First-principles data

* B5N2P2As (space group R3m): HSEsol volume 9.6 Å³/atom
* HgPbS2 (space group P-4m2): r2SCAN calculated band gap 0.75 eV
* ordered Mg0.5Hg0.5Te (space group P-4m2), -1% isotropic strain within the (001) plane: B3LYP+SOC calculated smallest direct gap 1.239 eV, energy relative to the unstrained cell 0.932 meV/atom, mean in-plane stress, positive in tension -0.419 GPa
* ordered Mg0.4Cd0.6S (space group R-3m): PBEsol lowest optical phonon at the zone centre (negative if imaginary) 52.52 cm⁻¹, mean electronic relative permittivity 7.550, long-wavelength refractive index (mean over directions) 2.748
* ZrSSe (space group P63mc): rev-vdW-DF2 formation energy -1.55 eV/atom
* titanium orthosilicate (TiSiO4) (space group F-43m), +1.5% isotropic strain within the (001) plane: TASK calculated band gap 4.95 eV
* CaAg (space group Cmcm), on the lattice of YAg: optB88-vdW density of states within about 0.2 eV of the Fermi level 0.597 states/eV per atom, mean Fermi velocity 5.117 10⁵ m/s
* MgZn2WAs4 (space group I-42m): PBEsol bulk modulus 63 GPa
* RbLiGeF6 (space group P312): SOGGA11 (remark: doubtful) hole mass (harmonic mean over directions) 9.131 m_e
* ScPt7 (space group Fm-3m): r2SCAN volume 15.5 Å³/atom
* Ti5TaN6 (space group P-3m1): HISS calculated band gap 0.00 eV
* chalcopyrite zinc silicon phosphide: HSE06 calculated band gap 2.01 eV; vs measured: band gap = 2.1 eV (chalcopyrite)
* Bi3AlS6 (space group R3m): TASK mean electron effective mass 0.39 m_e
* Au5SiSb (space group P4/mmm): PBEsol lattice constant a 4.295 Å, lattice constant c 6.956 Å, density 14.68 g/cm³, mean distance to the nearest neighbour 2.688 Å
* MgIn2GeN4 (space group I-42m): r2SCAN (remark: without LO-TO splitting) highest zone-center phonon frequency 692 cm-1
* TiZrSnC (space group P-6m2): r2SCAN+SOC density of states within about 0.2 eV of the Fermi level 0.421 states/eV per atom
* CuAsO4 (space group I-4): mTASK hole mass (harmonic mean over directions) 2.513 m_e
* Mg6LaTi (space group P4/mmm): PBEsol (remark: not the ground state; doubtful: two programs disagree under PBEsol) largest spin moment on one atom 0.895 μB
* Hg3STe2 (space group P63mc): PET-OMAD-S (machine-learned potential) bulk modulus 44 GPa
* WTe3Se8 (space group R-3m), 4 GPa: HISS density of states within about 0.4 eV of the Fermi level 0.281 states/eV per atom
* LuO2 (space group C2/m): optB88-vdW volume 12.3 Å³/atom
* Mg3BeN2O (space group P4/mmm): LDA calculated smallest direct gap 1.542 eV
* Mn3PtN antiperovskite: PBEsol (remark: not the ground state) net magnetic moment 1.44 μB/atom
* InSnO2 (space group R-3m): SevenNet-0 (machine-learned potential) lowest optical phonon at the zone centre (negative if imaginary) 28.31 cm⁻¹
* Cd2STe (space group Cm): r2SCAN volume 24.8 Å³/atom
* Fr3ScF6 (space group I4/m), lattice fixed to that of Fr3LuF6: r2SCAN+D3(BJ) mean electronic relative permittivity 2.299, long-wavelength refractive index (mean over directions) 1.516, birefringence (extraordinary less ordinary index) 0.007
* strontium aluminate (SrAl2O4) (space group Pnma), 5 GPa: rigid-ion Morse (force field) volume 9.9 Å³/atom; vs measured: SrAl2O4 (P21) at ambient pressure: volume = 13.71 Å³/atom (diffraction)
* CdAlGeN3 (space group P21): PBEsol volume 12.1 Å³/atom
* TlInS (space group P3m1): PBEsol volume 26.2 Å³/atom
* PbTi2O5 (space group C2): PBEsol mean electron effective mass 1.82 m_e
* InAl3P3Sb (space group P3m1): LDA formation energy -0.34 eV/atom
* TiAgB (space group Cmcm): TM density of states within about 0.2 eV of the Fermi level 0.404 states/eV per atom